First-principles data

compound  symmetry  system  functional  remark  result  expt.
V2SO6  P42/mnm  -  PBE+U  -  volume per atom 10.2 Å3/atom  -
InGa3AlPAs4  Cm  -  LDA  doubtful: the result may owe much to the strain of another method's geometry  calculated minimum vertical band gap 0.386 eV  -
CaMnN2  P63/mmc  +1.5% biaxial strain in the (11-20) plane  PBE  -  calculated energy band gap 0.00 eV  -
GeSi2O6  C2  +0.5% biaxial strain parallel to (100)  r2SCAN  -  average electron effective mass 0.53 m_e  -
Ba2TiPbO6  Amm2  -4.5% uniaxial deformation along [100]  r2SCAN+rVV10  -  volume per atom 14.3 Å3/atom  -
TiPdSi2  Pmc21  -1.2% uniaxial deformation along [001]  r2SCAN  -  volume per atom 14.7 Å3/atom  -
h-boron nitride  P63/mmc  shear strain of +2.25% between the [1-100] and [11-20] directions  GFN1-xTB (tight binding)  -  energy difference ΔE with respect to the unstrained lattice 4.374 meV/atom; shear stress 6.790 GPa  -
FeSi-type PtAl  -  at a pressure of 2 GPa  RPBE  doubtful  density of states within about 0.2 eV of the Fermi energy 0.173 states/eV per atom  -
RuPt5GeSi5  Pm  -  PET-OMat-S (machine-learned potential)  -  bulk modulus B 177 GPa  -
titanium monosilicide (TiSi)  Fm-3m  -  PBE  -  density of states within about 0.2 eV of the Fermi energy 0.294 states/eV per atom; Fermi velocity averaged over the Fermi surface 3.487 10⁵ m/s  -
Hf5Pt3Si8  Pm  -  PET-OMAD-S (machine-learned potential)  -  bulk modulus B 147 GPa  -
PtNiAl3  P3m1  -  MACE-MPA-0 (machine-learned potential)  without LO-TO splitting  highest-frequency Γ mode without LO–TO splitting 356 1/cm  -
BiSbSe3  Cm  -  PBE+D3(BJ)  doubtful: the gap is so narrow that the bands may be inverted  reciprocal of the direction-averaged inverse hole effective mass 0.352 m_e  -
La3Al3N2O6  Cm  +3% uniaxial strain along [010]  MACE-MPA-0 (machine-learned potential)  -  volume per atom 15.6 Å3/atom  -
In3AlP3As  P3m1  +0.75% uniaxial deformation along [0001]  r2SCAN  -  average electron effective mass 0.10 m_e  -
SrEu3O4  Pm-3m  on the lattice of BaEu3O4  PBE  -  density of states within about 0.2 eV of the Fermi energy 0.525 states/eV per atom; DOS spin polarization near E_F 90.20 %; G_H 51.58 GPa; Young's modulus (Voigt–Reuss–Hill average) 123.3 GPa; elastic stiffness constant C11 130.3 GPa; elastic stiffness constant C12 35.95 GPa  -
AuAg2Sn  P-6m2  -  MACE-MPA-0 (machine-learned potential)  without LO-TO splitting  highest-frequency Γ mode without LO–TO splitting 137 1/cm  -
Au3In  P-3m1  -  PBEsol  -  ΔH_f 0.00 eV per atom  -
TlInP2  R3m  +1% biaxial strain parallel to (11-20)  r2SCAN  -  volume per atom 27.0 Å3/atom  -
Ni3Au3Sn2  R-3m  +1% biaxial strain parallel to (10-10)  MACE-MPA-0 (machine-learned potential)  -  volume per atom 17.0 Å3/atom  -
FeIrMn2  Fm-3m  -  LDA  -  net magnetization 1.72 μB/atom  -
antiperovskite Mn3GaC  Pm-3m  ferromagnetic configuration  PBEsol  -  unit-cell edge length a 3.760 Å; volumetric mass density 7.699 g/cm3; average nearest-neighbor distance 2.036 Å  Mn3GaC (Pm-3m): a = 3.891 Å (polycrystal, X-ray diffraction)
WMoS2Te2  P-6m2  shear strain of +1.5% between the [11-20] and [0001] directions  PBE+D3(BJ)  -  calculated energy band gap 0.00 eV  -
NaBaZrBiO6  P4/nmm  -1% uniaxial deformation along [110]  PBE  -  volume per atom 14.8 Å3/atom  -